First-principles data

β-MoSi2 (P6222), under uniaxial strain of -0.5% in the [11-20] direction | mTASK | absorption edge at α = 10 μm⁻¹: 1.542 eV | reflectance (589 nm): 52.59 % | real part of the complex refractive index at 589 nm: 5.769 | extinction coefficient at 589 nm: 1.690 | real part of the complex refractive index at 193 nm: 3.115 | extinction coefficient at 193 nm: 3.475 [experiment: unstrained MoSi2 (C11b, I4/mmm): refractive index = 5.212 (single crystal, at 1239.8 nm, along c, ellipsometry)]
ZnTiGeO5 (C2/c) | MACE-MPA-0 (machine-learned potential) | lowest ω_opt(Γ) (< 0 if imaginary): -106.7 cm⁻¹
CdTiCl6 (R-3) | r2SCAN meta-GGA | calculated bandgap energy: 2.15 eV
C11H20N2Te3 (P1) | M06-2X | calculated minimum direct energy gap: 4.293 eV
intermetallic UV2 (Fd-3m), under uniaxial strain of +1.5% in the [001] direction | N12 | DOS within ~0.2 eV of EF: 2.118 states/eV per atom | E(ε) − E(0): 1.867 meV per atom | uniaxial stress (tension positive): 2.656 GPa
Zn3Al2S5Se (R3), +1% biaxial strain in the (0001) plane | HSE06 hybrid DFT | calculated bandgap energy: 3.33 eV
lithium cadmium indium telluride (LiCd2InTe4) (I-42m) | PBEsol+D3(BJ) | volume per atom: 31.6 A^3/atom
intermetallic CeCuIn2 (Cmcm), at the lattice parameters of CePdIn2 | DFT (PBEsol) (remark: doubtful: the average over energy may be far from the value at the Fermi level itself, and can even change the other way) | DOS within ~0.2 eV of EF: 2.976 states/eV per atom
gold vanadium fluoride (AuVF6) (R-3) | mBJ | calculated bandgap energy: 0.95 eV
Cu2CdSiS3Se (Cm) | HSE06 hybrid DFT | calculated minimum direct energy gap: 2.117 eV
MgGeO3 (R-3), R-3-type order, 62% pairs of dissimilar atoms | rigid-ion Morse (force field) | volume per atom: 10.0 A^3/atom [experiment: MgGeO3 (C2/c): volume = 10.88 Å³/atom (293 K, diffraction)]
zinc nickel oxide (ZnNiO2) (Pmmm) | DFT (PBEsol) | formation energy from the elements: -0.99 eV atom⁻¹
MgTi3Co4 (R-3m) | r2SCAN meta-GGA (remark: doubtful) | DOS within ~0.2 eV of EF: 0.329 states/eV per atom | spin polarization near EF: 85.99 % | largest on-site spin moment: 1.179 μ_B
LiZnBN2 (I-4m2) | r2SCAN meta-GGA | Debye temperature ΘD from the average sound velocity: 444.1 K
Na6O2ClBr (Cmmm) | DD-PBE0 | calculated bandgap energy: 4.82 eV
K2NiF4-type Ca2GeO4, (001) in-plane biaxial strain of +1.5% | r2SCAN meta-GGA | volume per atom: 11.9 A^3/atom [experiment: unstrained Ca2GeO4 (Pnma): volume = 14.46 Å³/atom (295 K, diffraction)]
intermetallic V8Pt (I4/mmm) | DFT (PBEsol) | volume per atom: 13.1 A^3/atom
barium bismuth aluminum oxide (BaBi2Al2O7) (R32), under uniaxial strain of -3% in the [0001] direction | SevenNet-0 (machine-learned potential) | volume per atom: 18.1 A^3/atom
intermetallic Mn2Au3 (I4/mmm) | MACE-MPA-0 (machine-learned potential) | volume per atom: 17.0 A^3/atom
intermetallic Zr3Co2Cu3 (P-62m), under uniaxial strain of -0.75% in the [0001] direction | MS-PBEl | DOS within ~0.2 eV of EF: 0.860 states/eV per atom
magnesium copper hafnium telluride (MgCu2HfTe4) (I-42m) | PET-OMat-S+D3(BJ) (machine-learned potential) | C44: 12.20 GPa | VRH Poisson's ratio: 0.404 | aggregate compressional wave velocity VP: 3.323 km/s | polycrystalline transverse sound velocity: 1.332 km/s | Debye temperature ΘD from the average sound velocity: 146.1 K
W2VSnS8 (P3m1) | rev-vdW-DF2 | DOS within ~0.4 eV of EF: 0.420 states/eV per atom | spin polarization near EF: 17.55 % | largest on-site spin moment: 0.921 μ_B
BaNiPb3 (I4mm), on the lattice of BaPdPb3 | PBEsol+DMFT | calculated bandgap energy: 0.00 eV
scandium copper gallium germanide (Sc3CuGa3Ge2) (P-62m) | MACE-MPA-0 (machine-learned potential) (remark: without LO-TO splitting) | maximum zone-center phonon frequency (no LO-TO splitting): 232 cm⁻¹
C2N2O (Cmce) | r²SCAN+D4 | lowest ω_opt(Γ) (< 0 if imaginary): -54.00 cm⁻¹ | one-third of the trace of the high-frequency dielectric tensor: 2.058 | orientationally averaged refractive index in the long-wavelength limit: 1.435
intermetallic Zr4Ni5Au3Sn4 (P-43m) | PET-OMat-S (machine-learned potential) | formation energy from the elements: -0.40 eV atom⁻¹
gold silver telluride (AuAg2Te2) (C2/m), (010) in-plane biaxial strain of -1.2% | r2SCAN meta-GGA | DOS within ~0.2 eV of EF: 0.236 states/eV per atom
intermetallic LaYAl2 (P4/mmm) | PET-OMat-S (machine-learned potential) | formation energy from the elements: -0.40 eV atom⁻¹
intermetallic Ta3Nb2Al6 (Cmmm) | DFT (PBEsol) | DOS within ~0.4 eV of EF: 0.539 states/eV per atom
HfOI2 (R3m), at a pressure of 1.5 GPa | r²SCAN+D3(BJ) | volume per atom: 22.9 A^3/atom
silver germanide (Ag8Ge) (I4/mmm) | r2SCAN meta-GGA | volume per atom: 17.3 A^3/atom
In6O3N2 (C2/m) | DFT (PBEsol) | bulk modulus B0: 96 GPa